{"compound": "Al2S3", "space_group": "C2/c", "system": "on the lattice of Al2Se3", "method": "HSE06 hybrid DFT", "remark": "doubtful: a control may not isolate what it is meant to, or may not be quite as described", "calculated minimum direct energy gap [eV]": 2.548, "experimental value": "unstrained Al2S3 (α, P61): band gap = 4.1 eV (300 K)"}
{"compound": "silicon dioxide (SiO₂)", "space_group": "I4₁/amd", "method": "PBE0", "calculated minimum direct energy gap [eV]": 10.00, "experimental value": "SiO2 (P42/mnm): optical gap = 8.75 eV (single crystal, 290 K, optical absorption threshold)"}